Compound	Space group	lab value	Method	Result
mercury fluoride (HgF₂)	P6̄m2	HgF2 (Fm-3m): cohesive energy = 2.25 eV per atom (heats of formation)	r²SCAN	crystal density 8.40 g/cc; energy above the convex hull of competing phases 140 meV/atom; cohesive energy 2.21 eV atom⁻¹
thallium thorium chloride (Tl₂ThCl₆)	P3̄m1	-	GGA-PBE	crystal density 4.32 g/cc; cohesive energy 3.81 eV atom⁻¹
vanadium tungsten oxide (V₂WO₆)	P3̄1m	-	r²SCAN	bulk elastic modulus 262 GPa
La2SnTe3	P42/nmc	-	HSEsol	formation energy from the elements -1.53 eV atom⁻¹
Sr(OCN)₂	Fdd2	-	r²SCAN	volume 14.5 Å^3/atom
thorium cobalt antimonide (ThCo₄Sb)	F4̄3m	-	r²SCAN	volume 16.0 Å^3/atom
NaBeWN3	Cmcm	-	GGA-PBE	volume 11.2 Å^3/atom
MnSb₂F₁₂	P1̄	-	GGA-PBE	site magnetic moment (max.) 4.18 Bohr magnetons; saturation magnetisation μ_0M_s 0.00 T; energy of the lowest non-ferromagnetic order relative to the ferromagnetic state -10 meV per magnetic atom
Fe₆O₅Cl₈	C2/m	-	r²SCAN+U	volume 21.2 Å^3/atom
Ca2Ni3F12	R-3	-	r²SCAN+U	formation energy from the elements -2.78 eV atom⁻¹
Nb₂Mn₃Fe intermetallic	P6₃/mmc	-	r²SCAN	crystal density 8.11 g/cc; cohesive energy 4.56 eV atom⁻¹; electronic density of states at the Fermi level N(EF) 0.753 per eV per atom
thorium tin oxide (ThSn₂O₆)	C2/m	-	r²SCANh	volume 14.3 Å^3/atom
IrF9	R-3	-	GGA-PBE	crystal density 2.03 g/cc; energy above the convex hull of competing phases 281 meV/atom; cohesive energy 2.55 eV atom⁻¹
tetragonal BaTiO₃	P4mm	formation enthalpy = -1660 kJ/mol (298 K, Barin's thermochemical tables)	r²SCANh	formation energy from the elements -3.43 eV atom⁻¹
LiPdF4	I41md	-	r²SCAN	maximum altermagnetic spin splitting 0.19 eV; average AM spin splitting 0.022 eV; altermagnetic (AM) stabilisation energy ΔE = min(E_non-AM) − min(EAM) 1.1 meV per magnetic atom
Rh₃BeCd intermetallic	Pm3̄m	-	r²SCAN	crystal density 9.98 g/cc; energy above the convex hull of competing phases 368 meV/atom; cohesive energy 4.18 eV atom⁻¹; electronic density of states at the Fermi level N(EF) 0.69 per eV per atom